Simulation summary

HfZr3O8 (space group P-4m2), -0.8% (001) biaxial strain | PBE | strain along the (001) plane normal 0.349 %
zinc-blende ZnSe (space group F-43m) | PBE | cell parameter a 5.737 Å | calculated density 5.079 g/cc | avg. NN distance r_NN 2.484 Å | shortest Se–neighbor distance in the first coordination shell 2.484 Å | distance from Se to its farthest first-shell neighbor 2.484 Å [measured: a = 5.653 Å (zincblende, 298 K), density = 5.263 g/cm³]
CsLiTa2O6 (space group Pmm2) | PBE | atomic volume 19 A^3/atom
NbNiSi (space group P4_2/mmc) | PBE | calculated density 6.342 g/cc | avg. NN distance r_NN 2.486 Å
Cs2MnFeF8 (space group P2_1/c) | PBE+U | atomic volume 18 A^3/atom
GeSiCSn (space group R3m) | rVV10 | formation energy from the elements 0.2 eV/atom
MgZnO2 (space group P3m1) | mBJ | calculated band gap E_g 3.3 eV [measured: Mg0.5Zn0.5O (alloy): band gap = 4.5 eV (film)]
anatase TiO2 (space group I4_1/amd), (100) biaxial strain, ε_∥ = +1.6%, ε_⊥ = 0 | LDA+U | direction-averaged hole mass m_h (harmonic mean) 1.486 m_0 [measured: unstrained TiO2 (anatase, I41/amd): hole mass = 0.8 m_e]
BaTiO3 (space group Amm2), +1.2% (001) biaxial strain | PBE0 | calculated band gap E_g 4.3 eV [measured: unstrained BaTiO3 (tetragonal, P4mm): band gap = 3.2 eV]
KCuMoN2 (space group P-4m2), -1.5% strain applied along the [100] axis | SevenNet-l3i5 (machine-learned potential) | atomic volume 17 A^3/atom
HfZr3N4 (space group P-6m2), -2.25% (0001) biaxial strain | PBEsol | strain along the (0001) plane normal 1.243 %
CsCl-type LiAg (space group Pm-3m) | AM05 | bulk modulus B 47 GPa
TaTe2, ultrathin sheet | PW91 | density of states within about 0.2 eV of the Fermi energy 0.955 states/eV per atom
InAlNSb (space group Cm) | PBEsol (remark: doubtful) | density of states within about 0.2 eV of the Fermi energy 0.230 states/eV per atom
W3AlC2 (space group P6_3/mmc), in the unit cell of Ta3AlC2 | PBE | avg. NN distance r_NN 2.283 Å | avg. 1NN shell distance (W site) 2.177 Å
CoPd2Pt (space group Cm), in the unit cell of CoPd2Ni | PBE | density of states within about 0.2 eV of the Fermi energy 1.051 states/eV per atom | ⟨v_F⟩ 3.138 10⁵ m/s | spin polarisation of the electronic states near the Fermi level -48.26 % | largest single-site spin moment (m_max) 2.000 μ_B
Li2TaNbO6 (space group R-3), +0.75% uniaxial strain along [1-100] | SevenNet-l3i5 (machine-learned potential) | atomic volume 11 A^3/atom
rock-salt InN | LDA+SOC | electronic DOS g(E_F) 0.015 states/eV per atom
monoclinic LaTaO4 (space group P2_1/c) | PET-OMat-S (machine-learned potential) | atomic volume 14 A^3/atom [measured: volume = 13.58 Å³/atom (diffraction)]
Hf2GeO6 (space group Immm) | SevenNet-l3i5 (machine-learned potential) (remark: without LO-TO splitting) | maximum zone-center phonon frequency (no LO-TO splitting) 660 cm⁻¹
PbTi2SnO6 (space group P4/mmm) | r2SCAN | cell parameter a 3.925 Å | c-axis length 7.850 Å | calculated density 7.106 g/cc | avg. NN distance r_NN 2.122 Å | shortest O–neighbor distance in the first coordination shell 1.952 Å | distance from O to its farthest first-shell neighbor 1.973 Å
bct Sn (space group I4/mmm), +2.4% (110) biaxial strain | GFN1-xTB (tight binding) (remark: doubtful: it relaxed to a cell whose proportions differ from the given one's by over 8%) | atomic volume 20 A^3/atom [measured: unstrained Sn (I4/mmm): volume = 29.51 Å³/atom (diffraction)]
WMo2N3 (space group P-6m2), -1% strain applied along the [0001] axis | PBEsol | density of states within about 0.4 eV of the Fermi energy 0.442 states/eV per atom | E(ε) − E(0) 2.324 meV per atom | uniaxial stress (+ tensile, − compressive) -6.987 GPa
Pt (space group Fm-3m) | PBE | atomic volume 16 A^3/atom [measured: volume = 15.09 Å³/atom (diffraction)]
Si5Ge4Sn (space group R3m), +0.8% (0001) biaxial strain | GFN1-xTB (tight binding) | density of states within about 0.2 eV of the Fermi energy 0.066 states/eV per atom | E(ε) − E(0) 1.249 meV per atom | average of the two in-plane principal stresses (tension taken as positive) 1.091 GPa
PtSi (space group P4/nmm) | PBE (remark: without LO-TO splitting) | maximum zone-center phonon frequency (no LO-TO splitting) 376 cm⁻¹
hexagonal Ni2Si | PBEsol | density of states within about 0.2 eV of the Fermi energy 0.556 states/eV per atom
Hf8C5 (space group R-3m) | SevenNet-l3i5 (machine-learned potential) | bulk modulus B 166 GPa
InGa5N6 (space group R3) | PET-OMat-S (machine-learned potential) | formation energy from the elements -0.4 eV/atom
MoSSe (space group P3m1) | PET-MAD-S 1.6+D3(BJ) (machine-learned potential) | formation energy from the elements -0.9 eV/atom
Pb3SnTi2O9 (space group P4mm), -1% (001) biaxial strain | PBEsol | cell parameter a 3.903 Å | c-axis length 12.83 Å | calculated density 8.327 g/cc | avg. NN distance r_NN 2.037 Å | shortest O–neighbor distance in the first coordination shell 1.774 Å | distance from O to its farthest first-shell neighbor 2.358 Å
Ti2CuAl (space group P4/mmm) | PBEsol | density of states within about 0.2 eV of the Fermi energy 1.227 states/eV per atom | ⟨v_F⟩ 2.867 10⁵ m/s | largest single-site spin moment (m_max) 0.001 μ_B